Formula  Symmetry  System  Theory  Result  expt.
Mo-Ru compound MoRu3  #194  -  DFT (r2SCAN)  bulk modulus 321 GPa  -
NdZnAsO  P4/nmm  -  r²SCAN+rVV10  shear modulus 44 GPa; Young's modulus 112 GPa  -
spinel CdEr2S4  -  -  r²SCAN+rVV10  volume 24 Å³ per atom  volume = 24.42 Å³/atom (diffraction)
Cs2(OH)Cl  P21/m  -  r²SCAN+rVV10  theoretical band gap 4.2 eV  -
Sc-Ag-In compound ScAg2In  #225  -  DFT (r2SCAN)  density 8.15 g/cm³; energy above competing phases -34 meV/atom; cohesive energy 3.38 eV/atom; states at Fermi level 0.38 per eV per atom  -
barium cerium oxide (BaCeO3)  #62  -  hybrid DFT (HSE06)  volume 17 Å³ per atom  volume = 17.11 Å³/atom (diffraction)
zirconium indium nitride (Zr3InN)  #221  (100) surface plane  DFT (r2SCAN)  surface energy 1.4 J/m²  -
Ti-Cu compound TiCu2  #63  spin-unpolarized  DFT (r2SCAN)  density 7.42 g/cm³; cohesive energy 4.27 eV/atom; states at Fermi level 0.387 per eV per atom  -